First-principles data

- Rh6Al2HfSc3 in Immm: r2SCAN calculated Eg 0.0 eV
- Ni2HfP2 in P-3m1: mBEEF enthalpy of formation -0.8 eV/atom
- NbAlMg4O8 in F-43m: PBEsol ε(0) 9
- MgZn2Rh4Ti in P4/mmm, on the lattice of TiRh4Zn2Al: PBEsol+DMFT calculated Eg 0.0 eV
- 2H-tungsten(IV) selenide in P63/mmc, +3% shear strain between [11-20] and [0001]: LDA strain-induced change in total energy 1.388 meV atom⁻¹, shear component of the stress tensor 0.763 GPa
- Na2AlF5 in P4/mmm: LDA volume per atom 12 Å³/atom
- ordered HgS0.125Se0.875 in P3m1: r2SCAN calculated Eg 0.0 eV
- AlGa3InAs5 in Imm2: r2SCAN+D4 enthalpy of formation -0.4 eV/atom
- SnAlNaSe4 in I-4: r2SCAN ε(0) 8
- cadmium zirconate in Pnma: GW (G0W0 from r2SCAN) calculated direct band gap 3.976 eV
- Sn8PtCu in C222: optPBE-vdW enthalpy of formation -0.1 eV/atom
- Zr4RuRh in P4/mmm: r2SCAN volume per atom 19 Å³/atom
- In3Pd2 in P-3m1: RPA@r2SCAN enthalpy of formation -0.6 eV/atom [lab value: formation enthalpy = -285 kJ/mol, or -0.591 eV per atom (at 300 K, by direct drop calorimetry)]
- Mg2B2C in C2/m: HSE06 (remark: doubtful) volume per atom 13 Å³/atom
- NbTl2FrSe3S in Cm: PBEsol direction-averaged hole mass mh (harmonic mean) 0.554 m_e, Hill-averaged shear modulus GH 7.19 GPa, Hill Young's modulus EH 19.18 GPa, maximum zone-centre phonon frequency ω_max of the modelled cell 428.6 cm^-1, formation energy referenced to the I-42m phases of FrTl2NbS4 and FrTl2NbSe4 -4.764 meV atom⁻¹, isotropic Poisson ratio (VRH) 0.334
- Pt2TiSe5Te in Cm: rVV10 volume per atom 24 Å³/atom
- Zn3Al in R-3m, +1.5% biaxial strain in the (0001) plane: r2SCAN (remark: doubtful: the k-mesh, or the interpolation on it, may be too coarse) (0001) out-of-plane strain -1.601 %
- Ga2In2NP2As in Pmm2: PBEsol volume per atom 21 Å³/atom
- Ga2AlN3 in Imm2, +1% biaxial strain in the (001) plane: r2SCAN largest Al–ligand distance in the first coordination shell 1.901 Å, (001) out-of-plane strain -1.095 %
- Y4AsS3 in I4/mmm, on the lattice of Y4SbS3: optB88-vdW calculated Eg 0.0 eV
- Fr2BaCl4 in I4/mmm: HSE06+BSE Eb (lowest direct exciton) 0.956 eV, lowest dipole-allowed exciton energy 4.669 eV, refractive index at 589 nm including excitonic effects 1.722
- Zn2BaGeSi in I4mm: vdW-DF3-opt2 electronic density of states near the Fermi level (within about 0.2 eV) 0.210 states/eV per atom
- Co2CrTe4 in P-42m: HISS (remark: not the ground state) net magnetic moment μ 0.6 μ_B/atom
- LiBaBSe3 in C2/m, at 6 GPa: SG4 calculated Eg 0.7 eV